Calculated properties

Calculations on TiNb₂Ni₂Ru in #139 with HSE yield a DOS near EF (about ±0.4 eV) of 0.570 states/eV per atom and a maximum zone-centre vibrational frequency of the computational cell of 352.4 cm⁻¹. With BLYP, we obtain for YScAu2Ga2 in C2/m a DOS near EF (about ±0.4 eV) of 0.520 states/eV per atom. With HSE, we obtain for ScGa in #11 a DOS near EF (about ±0.4 eV) of 0.547 states/eV per atom. Calculations on dimanganese boride in #140 with PBEsol+SOC yield a DOS near EF (about ±0.4 eV) of 0.987 states/eV per atom. Calculations on FeMo₃Al₂ in #156 with r²SCAN (remark: not the ground state) yield a DOS near EF (about ±0.4 eV) of 0.565 states/eV per atom, a degree of spin polarisation around EF of 8.10 %, a maximum zone-centre vibrational frequency of the computational cell of 373.8 cm⁻¹, a largest single-site spin moment (m_max) of 2.515 μ_B and a formation energy referenced to the P-3m1 phases of Fe₂Al and Mo₂Al of 108.5 meV atom⁻¹. With r²SCAN, we obtain for Mg₄Au₄GaHg₃ in #215 (remark: doubtful) a DOS near EF (about ±0.4 eV) of 0.409 states/eV per atom. With r2SCAN-L, we obtain for Nb₃WO₈ in #221 (uniaxially strained by +0.8% along [111]) a DOS near EF (about ±0.4 eV) of 1.159 states/eV per atom, a ΔE vs. the undeformed cell of 0.238 meV atom⁻¹ and a uniaxial stress σ (positive in tension) of 1.145 GPa. With r2SCAN+SOC, we obtain for Lu₃HfPd₄ in #8 a DOS near EF (about ±0.4 eV) of 0.545 states/eV per atom. When MnB2 (P6/mmm) is measured, the ordered moment is 2.6 μB (for Mn, by neutron diffraction). Calculations on AlB2-type manganese diboride with optPBE-vdW yield a DOS near EF (about ±0.4 eV) of 0.275 states/eV per atom and a largest single-site spin moment (m_max) of 2.333 μ_B. With LDA, we obtain for ScZn2 in Cmmm a DOS near EF (about ±0.4 eV) of 0.715 states/eV per atom. Calculations on La₃Y₃Zn₃AlGa₂ in #44 with HSE yield a DOS near EF (about ±0.4 eV) of 0.565 states/eV per atom and a formation energy referenced to the F-43m phases of LaYZnAl and LaYZnGa of -0.469 meV atom⁻¹. Calculations on Ba₂Ag₈ZnHg in #187 with HSE yield a DOS near EF (about ±0.4 eV) of 0.338 states/eV per atom. Calculations on Eu2Ag6AlGa3 in P-6m2 with GGA-PBEsol yield a DOS near EF (about ±0.4 eV) of 1.443 states/eV per atom, a degree of spin polarisation around EF of 69.48 % and a largest single-site spin moment (m_max) of 6.843 μ_B. Calculations on Ti₂MoC₂Si in #156 with r²SCAN yield a DOS near EF (about ±0.4 eV) of 0.395 states/eV per atom. Calculations on LuSc₃Ti₂Co₆ in #8 with GGA-PBEsol yield a DOS near EF (about ±0.4 eV) of 0.678 states/eV per atom, a degree of spin polarisation around EF of 10.58 %, a largest single-site spin moment (m_max) of 0.538 μ_B and a formation energy referenced to the Cmmm phases of Sc₂TiCo₃ and Lu₂TiCo₃ of 5.953 meV atom⁻¹. Calculations on Zr₂CO in #99 (fixed Zr₂CN cell) with GGA-PBEsol yield a DOS near EF (about ±0.4 eV) of 0.318 states/eV per atom. Calculations on Rb₂PdCuCl₆ in #225 with GGA-PBEsol yield a DOS near EF (about ±0.4 eV) of 0.221 states/eV per atom, a Hill shear modulus of 12.66 GPa, an E_Hill of 34.86 GPa, a maximum zone-centre vibrational frequency of the computational cell of 287.1 cm⁻¹, a Voigt-Reuss-Hill Poisson ratio ν_VRH of 0.378 and a polycrystalline P-wave velocity of 3.983 km s⁻¹. With HISS, we obtain for La2Sc in Cmcm (remark: doubtful: it relaxed to a cell whose proportions differ from the given one's by over 8%) a DOS near EF (about ±0.4 eV) of 1.243 states/eV per atom. With GGA-PBEsol, we obtain for ZrNi₆P₄ in #187 a DOS near EF (about ±0.4 eV) of 0.577 states/eV per atom, a Hill shear modulus of 68.78 GPa, an E_Hill of 185.8 GPa, an elastic constant C11 of 298.6 GPa, an elastic constant C12 of 160.2 GPa and an elastic constant C13 of 158.6 GPa. With r²SCAN, we obtain for W₂InGaO₈ in #44 (under an applied pressure of 3 GPa) a DOS near EF (about ±0.4 eV) of 0.438 states/eV per atom. With LDA, we obtain for B2 nickel monoaluminide in #221 a DOS near EF (about ±0.4 eV) of 0.422 states/eV per atom. Calculations on Ti6NbV2Zn3 in Cmmm with GGA-PBEsol yield a DOS near EF (about ±0.4 eV) of 1.324 states/eV per atom, a maximum zone-centre vibrational frequency of the computational cell of 265.6 cm⁻¹ and a formation energy referenced to the P4/mmm phases of Ti₂VZn and Ti₂NbZn of 8.932 meV atom⁻¹. With HSE, we obtain for Ni₄NbWAl₆ in #12 (fixed Ti₄NbWAl₆ cell) a DOS near EF (about ±0.4 eV) of 0.392 states/eV per atom. With r2SCAN+SOC, we obtain for InGaAl₂B₂Sb₆ in #8 a DOS near EF (about ±0.4 eV) of 0.057 states/eV per atom.